DFT results

Calculations on the (0001) face of Rh$_2$Pd (space group P-3m1, no. 164) (6.6 Å film) with HSE06 yield a work function of 4.93 eV. Calculations on the (001) face of Cd$_2$CuP$_2$O$_8$ (space group P-1, no. 2) (6.5 Å film) with r²SCAN+D3(BJ)-ATM yield a highest spin moment of any atom of 0.693 Bohr magnetons. With optPBE-vdW, we obtain for Zn$_2$CdHg$_4$STe$_6$ (space group Cm, no. 8) (remark: doubtful: it includes the strain energy of another functional's geometry) a ΔH$_{mix}$ relative to Cd$_3$Hg$_4$STe$_6$ (Cm) and Zn$_3$Hg$_4$STe$_6$ (Cm) of 4.905 meV per atom. With PET-MAD-S 1.6 (machine-learned potential), we obtain for CaRhN (space group P4/mmm, no. 123) a volume of 16.1 Å³ per atom. Calculations on LaAu$_2$GaSi (space group P4/nmm, no. 129) with PET-MAD-S 1.6 (machine-learned potential) yield an incompressibility of 102 GPa. With PBEsol, we obtain for the (100) face of Zr$_4$Zn$_2$S (space group C2/m, no. 12) (13.3 Å film) a work function of 3.70 eV. With HSE12s, we obtain for the (110) surface of Rb2AgRhCl6 (space group Fm-3m) (10.5 Å film) a conduction band minimum below the vacuum level of 5.24 eV. With HSE06, we obtain for the (100) face of LaPtGa$_3$ (space group I4mm, no. 107) (10.8 Å film) a work function of 4.03 eV. With r2SCAN, we obtain for As incorporated on the Mg sublattice in rock salt MgO (1 in 27) a net spin magnetic moment per cell of 1 Bohr magnetons and a highest spin moment of any atom of 0.366 Bohr magnetons. With r2SCAN, we obtain for the (100) face of Ca$_2$CdBi$_2$ (space group Cmc2$_1$, no. 36) (9.5 Å film) a conduction band minimum below the vacuum level of 3.46 eV. Calculations on Be incorporated on the Ga sublattice (next to 1 As, 2 P and 1 Sb) in Ga$_3$PAsSb (space group Pmn2$_1$, no. 31) (1 in 12) with r2SCAN yield a calculated largest E$_g$ near the Fermi energy of 0.439 eV and a calculated energy separation between the highest filled and lowest empty states of 0.000 eV. Calculations on Nb$_4$WGe$_3$ (space group I4/mcm, no. 140) with PBEsol (remark: without LO-TO splitting) yield a highest Γ-point phonon frequency of 303 cm^-1. Calculations on orthorhombic CoSe$_2$ (space group Pnnm, no. 58) with PBEsol yield a volume of 16.4 Å³ per atom. Experiment gives CoSe2 (Pa-3) a volume of 16.76 Å³/atom (diffraction). With mBEEF, we obtain for ZrIr$_2$Zn (space group Fm-3m, no. 225) a DOS within ~0.4 eV of E$_F$ of 0.206 states/eV per atom. Calculations on Fe$_5$Pt$_3$PdNi (space group P4mm, no. 99) with SevenNet-l3i5 (machine-learned potential) yield a ΔH$_f$ of -0.16 eV/atom. With LDA, we obtain for the (110) face of TlCuZrSe$_3$ (space group Cmcm, no. 63) (11.0 Å film) a conduction band minimum below the vacuum level of 4.42 eV. With PBEsol, we obtain for ZnIn$_2$S$_4$ (space group P-42m, no. 111) an incompressibility of 43 GPa. Calculations on the (11-20) face of Sc$_2$SiSe (space group R-3m, no. 166) (7.6 Å film) with LDA yield a work function of 4.22 eV. With rev-vdW-DF2, we obtain for a neutral Br monovacancy in RuBr$_3$ (space group P6$_3$/mcm, no. 193) (24-atom cell, Ru-rich) (remark: doubtful: it includes the strain energy of another functional's geometry) a formation energy E$_f$ of 1.82 eV. Calculations on Te incorporated on the Sb sublattice in In$_4$N$_2$PSb (space group Amm2, no. 38) (1 in 4) with PBEsol yield a DOS within ~0.4 eV of E$_F$ of 0.214 states/eV per atom. With HISS+SOC, we obtain for the (10-10) face of Na$_3$Ba$_3$As$_2$Bi (space group P-62m, no. 189) (7.1 Å film) a conduction band minimum below the vacuum level of 1.80 eV. Calculations on the (010) surface of HfRuSi (space group Pnma) (4.0 Å film) with r2SCAN yield a DOS within ~0.2 eV of E$_F$ of 0.952 states/eV per atom. With HSE03, we obtain for Y$_2$Pt$_6$P (space group R-3m, no. 166) a DOS within ~0.2 eV of E$_F$ of 0.288 states/eV per atom. Calculations on Ti incorporated on the Al sublattice in B2 PdAl (1 in 16) with r2SCAN yield a DOS within ~0.4 eV of E$_F$ of 0.394 states/eV per atom. With HISS, we obtain for the (010) face of V$_3$C (space group Pnma, no. 62) (9.8 Å film) a work function of 3.97 eV. Calculations on a neutral Al monovacancy (next to 4 Co and 4 Ni) in Co$_2$PtNi$_2$Al$_5$ (space group P4mm, no. 99) (40-atom cell, from the pure elements) with HSE06 (remark: doubtful: it includes the strain energy of another functional's geometry) yield a formation energy E$_f$ of 3.07 eV. With HSE06, we obtain for wolframite-type InVO$_4$ (space group P2/c, no. 13) a calculated largest E$_g$ near the Fermi energy of 3.112 eV and a calculated energy separation between the highest filled and lowest empty states of 3.112 eV. Calculations on BaHfS$_3$ (space group Cmcm, no. 63) with PBEsol (remark: without LO-TO splitting) yield a highest Γ-point phonon frequency of 326 cm^-1. Calculations on Sn incorporated on the Al sublattice in ScW$_2$Al$_4$ (space group I4/mmm, no. 139) (1 in 16) with r2SCAN yield a lattice constant a of 6.635 Å, a unit-cell parameter c of 5.311 Å, a doped-site bond distance d$_{avg}$, averaged over the 9 nearest neighbours of 2.819 Å and a relative variation of the volume per atom of 1.325 %. Calculations on Cd incorporated on the In sublattice in Ba$_2$AuInO$_4$ (space group P4/mmm, no. 123) (1 in 4) with HSE06 (remark: doubtful) yield a calculated largest E$_g$ near the Fermi energy of 1.920 eV, a net spin magnetic moment per cell of 0.500 Bohr magnetons and a highest spin moment of any atom of 0.083 Bohr magnetons. With r²SCAN+SOC, we obtain for the (110) surface of MgZrPdAg (space group F-43m) (18.6 Å film) a work function of 3.84 eV. Calculations on a neutral Bi monovacancy in LaBiTe (space group Pnma, no. 62) (24-atom cell, from the pure elements) with HSE06 (remark: doubtful: it includes the strain energy of another functional's geometry) yield a formation energy E$_f$ of 1.65 eV.